Simulation summary

Calculations on MgCdS2 (R3m, No. 160) with PET-MAD-S 1.6 (machine-learned potential) yield a volume of 24.0 Å³/atom. Calculations on fluorite-type cobalt disilicide (Fm-3m, No. 225) with PET-MAD-S 1.6 (machine-learned potential) yield a volume of 12.5 Å³/atom. In experiments on it, the volume is 12.87 Å³/atom (diffraction). Calculations on β-Ge3N4 (P63/m) with PBEsol yield a volume of 12.4 Å³/atom. Calculations on rhodochrosite (manganese carbonate) (R-3c, No. 167) (-0.5% biaxial strain in the (10-10) plane) with PBE yield a volume of 10.5 Å³/atom. Experiment gives unstrained MnCO3 (R-3c) a volume of 10.29 Å³/atom (295 K, diffraction). With PET-OMAD-S (machine-learned potential), we obtain for Zr6CN3 (R3, No. 146) a volume of 14.3 Å³/atom. With PBE, we obtain for GeSi4 (R-3m, No. 166) (-1% biaxial strain in the (0001) plane) a volume of 20.7 Å³/atom. With PBE, we obtain for Ce2SnPbO6 (R3, No. 146) a volume of 17.4 Å³/atom. With rev-vdW-DF2, we obtain for B2NP (P-6m2) a volume of 12.3 Å³/atom.